Calculated properties

We ran an optimally tuned hybrid (PBE-based) on calciborite (B$_{2}$CaO$_{4}$) and found that its theoretical excess of the least direct gap over the band gap, by the optimally tuned hybrid is 0.00 eV, its tuned share of exact exchange at short range is 35.9 % and its spread of the Wannier function that it's tuned on is 0.85 Å². We ran r2SCAN on PbZrF8 (I-4m2) and found that its bulk modulus is 75 GPa. We ran r2SCAN on rhombohedral AuCaFO (R3m) and found that its net magnetic moment is 0.00 μB/atom. We ran r2SCAN+rVV10 on CsYSn4S10 (P-1) and found that its volume is 27.3 Å³/atom. We ran r2SCAN on orthorhombic indium molybdenum nitride (InMo$_{3}$N$_{5}$) (Pmm2) and found that its formation energy is -0.39 eV/atom. When rhombohedral copper gallium tantalum selenide (Cu$_{2}$Ga$_{2}$TaSe$_{5}$) (R$\bar{3}$m) is calculated with r2SCAN+rVV10, the largest atomic moment is 0.33 μB, the magnetisation is 0.00 T, the size of the spin polarisation at Fermi level is 0.00 % and the lead of parallel spins over the best other order is -5 meV per magnetic atom. When rhombohedral chromium niobium sulfide (CrNb$_{4}$S$_{8}$) (R3m) is calculated with r2SCAN+rVV10, the volume is 17.9 Å³/atom. When tetragonal manganese platinum oxide (MnPtO$_{4}$) (I4$_{1}$md) is calculated with BEEF-vdW, the net magnetic moment is 0.00 μB/atom. We ran r2SCANh on Ba3(AsO4)2 (R-3m) and found that its volume is 15.7 Å³/atom. In experiments on Ba3(AsO4)2 (R-3m), the volume is 15.63 Å³/atom (diffraction). When trigonal BiO$_{4}$P (P31m) is calculated with r2SCAN, the net magnetic moment is 0.00 μB/atom. When trigonal niobium vanadium nitride (Nb$_{4}$VN$_{6}$) (P$\bar{3}$1m) is calculated with r2SCAN, the density is 7.12 g/cm³, the energy above competing phases is 29 meV/atom, the cohesive energy is 6.62 eV/atom and the states at Fermi level is 0.28 per eV per atom. We ran r2SCAN on DyFe4Si2 (Pnnm) (remark: not an altermagnet) and found that its spin polarisation of a current along its best direction is 0.00 %, its largest altermagnetic splitting is 0.00 eV and its mean altermagnetic splitting is 0.000 eV. When CuTe2Cl (Cmce) is calculated with HSE06, the theoretical band gap is 1.43 eV. As measured, CuTe2Cl (P21/c) has an optical gap of 1.2 eV (single crystal, 298 K, spectral reflectance). When CdZn4O5 (Cmc21) is calculated with r2SCAN, the volume is 12.6 Å³/atom. We ran r2SCAN on tetragonal titanium manganese nitride (TiMn$_{2}$N) (I4/mmm) and found that its net magnetic moment is 0.00 μB/atom. When Mn3FeGe3 (P2) is calculated with r2SCAN, the net magnetic moment is 1.70 μB/atom. When rhombohedral Bi$_{4}$GeHg$_{2}$ (R3m) is calculated with r2SCAN+rVV10, the net magnetic moment is 0.00 μB/atom. When orthorhombic barium zirconium oxide (Ba$_{3}$ZrO$_{5}$) (Pnma) is calculated with r2SCAN, the volume is 19.1 Å³/atom. When the (10$\bar{1}$7) surface of rhombohedral zinc titanium nitride (ZnTiN$_{2}$) (R$\bar{3}$m) is calculated with r2SCAN, the surface energy is 1.25 J/m2. When orthorhombic copper manganese oxide (CuMn$_{2}$O$_{4}$) (Imma) is calculated with r2SCAN+U, the density is 5.36 g/cm³, the energy above competing phases is 25 meV/atom and the states at Fermi level is 0.01 per eV per atom. In experiments on CuMn2O4 (Fd-3m), the density is 5.01 g/cm³. We ran r2SCAN on FeRu3Al2 (P4/mmm) and found that its largest atomic moment is 3.03 μB, its magnetisation is 0.00 T, its size of the spin polarisation at Fermi level is 0.00 % and its lead of parallel spins over the best other order is -86 meV per magnetic atom. When triclinic lithium scandium phosphide (LiScP$_{8}$) (P$\bar{1}$) is calculated with r2SCAN, the shear modulus is 35 GPa and the Young's modulus is 88 GPa. When WNiRu (P-6m2) (compare: mixture) is calculated with BEEF-vdW, the formation energy in BEEF-vdW is -0.068 eV per atom, the spread of the formation energy over BEEF-vdW's ensemble is 0.026 eV per atom, the spread of the energy above the mixture of its competing phases is 14 meV per atom and the share of the ensemble in which it lies below the mixture of its competing phases is 60 %. We ran r2SCAN+rVV10 on trigonal B$_{2}$BaO$_{6}$Ti (P$\bar{3}$1c) and found that its net magnetic moment is 0.00 μB/atom. We ran r2SCAN on monoclinic BiMn$_{2}$O$_{10}$Si$_{2}$Sm (C2) (remark: 4f moments left out) and found that its net magnetic moment is 0.00 μB/atom. We ran r2SCAN on tetragonal intermetallic Cr$_{3}$Ni$_{3}$Pd (I4mm) and found that its density is 8.43 g/cm³, its energy above competing phases is 39 meV/atom, its cohesive energy is 4.08 eV/atom and its states at Fermi level is 0.85 per eV per atom. We ran r2SCAN on the (11$\bar{2}$4) surface of hexagonal Hf$_{2}$SeTe (P$\bar{6}$m2) and found that its work function is 3.17 eV. We ran r2SCAN on tetragonal gold indium selenide (AuInSe$_{2}$) (P4$_{2}$/m) and found that its bulk modulus is 11 GPa. We ran r2SCAN on the (01$\bar{1}$2) surface of trigonal thorium hafnium oxide (Th$_{2}$HfO$_{6}$) (P$\bar{3}$m1) and found that its surface energy is 1.01 J/m2. When CrRuO4 (I41md) is calculated with HSE06, the formation energy is -1.49 eV/atom. When tetragonal intermetallic NiPd$_{2}$CuAu$_{4}$ (P4/mmm) is calculated with PBEsol (remark: the magnetic order is undecided), the net magnetic moment is 0.04 μB/atom. We ran PBEsol+DMFT at 600 K with a fixed double counting on Ti2MnIn (Fm-3m) (double counting: fixed, bands: pbesol, kelvin: 600) and found that its magnetic ions' share of the states at the poorer edge of the gap by DMFT, taken as 0 if there is no gap or a wide band sets it is 0.00 %.